Simulation summary

Formula, Symmetry, System, experiment, Functional, Remark, Result
Bi2NaLiS4, P2/m, at the lattice parameters of LiNaBi2Se4, -, hybrid DFT (HSE06), -, theoretical minimum direct band gap 2.231 eV
Ruddlesden-Popper strontium orthostannate, I4/mmm, at 1.5 GPa, "Sr2SnO4 (Cmce) at ambient pressure: optical gap = 4.6 eV (roughly, at an unstated temperature, by optical absorption)", hybrid DFT (HSE06), -, theoretical minimum direct band gap 5.027 eV; mh* (harmonic average over directions) 1.329 mₑ
Mg5SSeTe3, R3m, -2.4% axial strain in the [1-100] direction, -, DFT-PBEsol, -, theoretical minimum direct band gap 1.443 eV
Ag2MgSiTe4, I-42m, -1% axial strain in the [110] direction, -, DFT (LDA), -, theoretical minimum direct band gap 0.511 eV
Cd3ZnS2Te2, P3m1, -, -, PBE0, -, theoretical minimum direct band gap 1.692 eV
Cd4SnSiO8, P2/m, -, -, DD-RSH-CAM, -, theoretical minimum direct band gap 3.080 eV
In2Al2BaO7, P63/m, at 4.5 GPa, -, DFT-PBEsol, -, theoretical minimum direct band gap 3.236 eV
PtSnO4, P2/m, -, -, QSGW, -, theoretical minimum direct band gap 2.350 eV
BiTaLi6O8, Fmm2, "-3% strain along [010], no Poisson relaxation", -, GW (G0W0@PBEsol), -, theoretical minimum direct band gap 4.378 eV
MgHg3Te4, P-43m, -, -, DFT-PBEsol, doubtful: the gap is so narrow that the bands may be crossed or inverted, theoretical minimum direct band gap 0.052 eV
Ti2BaCaO6, P4mm, at the lattice parameters of CaPbTi2O6, -, r2SCAN0, -, theoretical minimum direct band gap 5.155 eV
chalcopyrite copper gallium telluride, I-42d, -, band gap = 1.24 eV (chalcopyrite), MS1, -, theoretical minimum direct band gap 0.454 eV
BiHgSrNa, F-43m, "-4.5% (001) biaxial strain, out-of-plane dimension fixed", -, DFT (r2SCAN), -, theoretical minimum direct band gap 0.600 eV
InAlS3, P63/mmc, +1% biaxial strain in the (10-10) plane, -, HSE06@PBE, -, theoretical minimum direct band gap 2.135 eV
C4S6, P21/c, -3% biaxial strain in the (010) plane, -, TASK, -, theoretical minimum direct band gap 2.333 eV
C6F4Br2, P21/c, -, -, DD-r2SCANH, -, theoretical minimum direct band gap 6.238 eV
Bi2Li2O2SSe, P4mm, -, -, GW (G0W0@r2SCAN), -, theoretical minimum direct band gap 2.633 eV
titanium orthosilicate (TiSiO4), Cmmm, at the lattice parameters of GeSiO4, -, hybrid DFT (HSE06), -, theoretical minimum direct band gap 2.760 eV
Na2InBiCl6, R3, on the lattice of Na2InBiBr6, -, MGGAC, -, theoretical minimum direct band gap 3.538 eV
AgScSe2, C2/m, -, -, DFT (r2SCAN), -, theoretical minimum direct band gap 1.411 eV
Ba2Y2O4IBr, P4mm, on the lattice of Sr2Y2O4IBr, -, hybrid DFT (HSE06), -, theoretical minimum direct band gap 4.008 eV
AcLaBa2O4Br2, Amm2, -, -, hybrid DFT (HSE06), -, theoretical minimum direct band gap 4.493 eV
wolframite-type GaTaO4, P2/c, +2% biaxial strain in the (010) plane, -, LAK, -, theoretical minimum direct band gap 4.369 eV
ordered In1.5Al0.5O3, R3, at 9 GPa, -, DFT (LDA), -, theoretical minimum direct band gap 2.100 eV